{"formula": "Sc5VRu6 intermetallic", "sg": "Cmmm, No. 65", "case": "(100) slab", "xc": "r2SCAN", "work function [eV]": 4.06}
{"formula": "HfMnAs", "sg": "Pnma", "case": "(101) surface", "xc": "r²SCAN+rVV10", "work function [eV]": 3.91}
{"formula": "Zr5CuBi3 intermetallic", "sg": "P6_3/mcm, No. 193", "case": "(0001) slab", "xc": "r2SCAN", "work function [eV]": 3.33}
{"formula": "V5Ge3B (21-30) surface", "sg": "P6_3/mcm, No. 193", "xc": "r2SCAN", "work function [eV]": 4.64}
{"formula": "LaPtSi (lanthanum platinum silicide)", "sg": "P2_13, No. 198", "case": "(201) slab", "xc": "r2SCAN", "work function [eV]": 3.47}
{"formula": "SnTe5 (tin telluride)", "sg": "P2/m, No. 10", "case": "(010) slab", "xc": "r²SCAN+rVV10", "work function [eV]": 4.56}
{"formula": "CuNiSe2 (copper nickel selenide)", "sg": "P-1, No. 2", "case": "(101) slab", "xc": "r2SCAN", "work function [eV]": 5.47}
{"formula": "ScRh3", "sg": "Pm-3m", "case": "(111) surface", "xc": "r2SCAN", "work function [eV]": 4.27}
{"formula": "ZrNi2B2 (zirconium nickel boride)", "sg": "I4/mmm, No. 139", "case": "(110) slab, ISPIN = 1", "xc": "r2SCAN", "work function [eV]": 4.22}
{"formula": "SrRu2As2", "sg": "I4/mmm", "case": "(001) surface", "xc": "PBEsol", "work function [eV]": 1.64}
{"formula": "Zr5SnSb3 (zirconium tin antimonide)", "sg": "P6_3/mcm, No. 193", "case": "(10-10) slab", "xc": "r2SCAN", "work function [eV]": 4.16}
{"formula": "Ti2PdN (titanium palladium nitride)", "sg": "P6_3/mmc, No. 194", "case": "(10-12) slab", "xc": "r2SCAN", "work function [eV]": 3.62}
{"formula": "YZrMn4Ge4 (yttrium zirconium manganese germanide)", "sg": "P4/mmm, No. 123", "case": "(101) slab", "xc": "r2SCAN", "work function [eV]": 4.57}
{"formula": "Pd5Au2Ga intermetallic", "sg": "I4/mmm, No. 139", "case": "(114) slab", "xc": "r2SCAN", "work function [eV]": 5.05}
{"formula": "HfPt8 intermetallic", "sg": "I4/mmm, No. 139", "case": "(411) slab", "xc": "r2SCAN", "work function [eV]": 5.20}
{"formula": "TiV2N (titanium vanadium nitride)", "sg": "P4/nmm, No. 129", "case": "(001) slab", "xc": "r2SCAN", "work function [eV]": 3.14}
{"formula": "KSrBi2", "sg": "P4/mmm", "case": "(102) surface", "xc": "r2SCAN", "work function [eV]": 2.57}
{"formula": "SrMg11Pt intermetallic", "sg": "C2/m, No. 12", "case": "(111) slab", "xc": "r2SCAN", "work function [eV]": 3.40}
{"formula": "silicon monotelluride (0001) surface", "sg": "P-3m1, No. 164", "xc": "r²SCAN+rVV10", "work function [eV]": 3.98}
{"formula": "LiMgPt2Al2", "sg": "P-3m1", "case": "(10-12) surface", "xc": "r2SCAN", "work function [eV]": 4.11}
{"formula": "MgCuAl2 intermetallic", "sg": "Cmcm, No. 63", "case": "(010) slab", "xc": "r2SCAN", "work function [eV]": 3.60}
{"formula": "Ti4MoCo intermetallic", "sg": "Cmmm, No. 65", "case": "(010) slab", "xc": "r2SCAN", "work function [eV]": 3.61}
{"formula": "ScNiSn intermetallic", "sg": "Pnma, No. 62", "case": "(101) slab, ISPIN = 1", "xc": "r2SCAN", "work function [eV]": 3.71}
{"formula": "Ni2MnGa", "sg": "I4/mmm", "case": "(100) surface", "xc": "r2SCAN", "work function [eV]": 4.55}
{"formula": "Lu5Si3N (10-12) surface", "sg": "P6_3/mcm, No. 193", "xc": "r2SCAN", "work function [eV]": 2.98}
{"formula": "Ti4N", "sg": "C2/m", "case": "(100) surface", "xc": "r2SCAN", "work function [eV]": 4.59}
{"formula": "Mg3Ga2Ge3", "sg": "Pnma", "case": "(114) surface", "xc": "r2SCAN", "work function [eV]": 4.18}
{"formula": "alpha-iron disilicide (110) surface", "measured": "FeSi2 (Cmce): work function = 4.7 eV (film, ultraviolet photoelectron spectroscopy)", "xc": "r2SCAN", "work function [eV]": 4.96}
{"formula": "Sr2Pd3As3 (strontium palladium arsenide)", "sg": "Immm, No. 71", "case": "(116) slab", "xc": "r2SCAN", "work function [eV]": 3.77}
{"formula": "Cu2HfGa", "sg": "P63/mmc", "case": "(11-22) surface", "xc": "r2SCAN", "work function [eV]": 3.91}
{"formula": "Y12Cu5In intermetallic", "sg": "Immm, No. 71", "case": "(100) slab", "xc": "r2SCAN", "work function [eV]": 2.95}
{"formula": "Li3MgAg6 intermetallic", "sg": "P2_1/m, No. 11", "case": "(113) slab", "xc": "r2SCAN", "work function [eV]": 3.75}